Computed values

V8Ga2C3N3 (P-3m1), Fe substituting for Ga, 16.7% Fe / r2SCAN (remark: doubtful) / density of states within about 0.4 eV of the Fermi level 0.551 states/eV per atom / spin polarisation near the Fermi level 8.03 % / net spin moment of the cell 2.739 μB / largest spin moment on one atom 3.059 μB
Ti7GaN2 (Fm-3m), P substituting for N, 1 in 8 / LDA (remark: doubtful: it includes the strain energy of another functional's geometry) / substitution energy 4.56 eV
YCuP (P63/mmc), neutral antisite Cu on the P sublattice, 24-site supercell / PBEsol / density of states within about 0.4 eV of the Fermi level 0.579 states/eV per atom
L12 MnPt3 (Pm-3m), Ta substituting for Mn, 1 in 8 / r2SCAN (remark: doubtful) / substitution energy -1.50 eV
UCuSb2(101) surface (P4/nmm), thickness t = 11.7 Å / PBEsol / density of states within about 0.2 eV of the Fermi level 2.000 states/eV per atom / spin polarisation near the Fermi level 82.39 % / largest spin moment on one atom 2.213 μB
Ti8Mn2Co3Rh3 (I4/mmm) / PET-OMat-S (machine-learned potential) / bulk modulus 169 GPa
Ba3Mg6Pt3AgAu2 (Fmm2) / r2SCAN / density of states within about 0.4 eV of the Fermi level 0.413 states/eV per atom / highest zone-centre vibration of the computed cell 279.1 cm⁻¹ / energy of mixing from BaMg2PtAu and BaMg2PtAg in the I4mm structure 0.204 meV/atom
SnSiS2Te2 (P21) / HSE06+D3(BJ) (remark: doubtful: it includes the strain energy of another functional's geometry) / energy of mixing from SiSTe and SnSTe in the P21/c structure 2.990 meV/atom
NbWPtAl3 (R3m) / r2SCAN / density 10.13 g/cm³ / mean distance to the nearest neighbour 2.584 Å / mean distance from W to its 16 nearest neighbours 2.992 Å / mean distance from Nb to its 16 nearest neighbours 2.991 Å
HfPd2Cu (Pmmn), Ti substituting for Hf, 1 in 8 / SevenNet-l3i5 (machine-learned potential) / substitution energy 0.53 eV
spinel GeCu2O4, Mo dopant on a Cu site, substituted fraction x = 1/8 / PBEsol (remark: doubtful: it relaxed to a cell whose proportions differ from the given one's by over 8%) / substitution energy -2.03 eV
NbMoN (P4/nmm) / TM (remark: doubtful: it includes the strain energy of another functional's geometry) / formation energy -0.87 eV/atom
SrNiGe3 (I4mm), neutral vacancy on the Sr sublattice, 25-atom cell, chemical potentials of the pure elements / rev-vdW-DF2 (remark: doubtful: it includes the strain energy of another functional's geometry) / formation energy 2.88 eV
gamma′-trinickel aluminide / PBEsol / density of states within about 0.4 eV of the Fermi level 0.955 states/eV per atom / largest spin moment on one atom 0.252 μB; vs experimental value: ordered moment = 0.075 μB (cubic Cu3Au type (L1_2), for Ni, magnetisation)
MgBe2Se3(010) surface (Cc), thickness t = 17.3 Å / LDA / ionization energy 5.97 eV
La6SbBiAs4 (C2) / r2SCAN (remark: doubtful: it includes the strain energy of another functional's geometry) / energy of mixing from La6SbBi5 and La6SbAs5 in the C2/m structure 18.32 meV/atom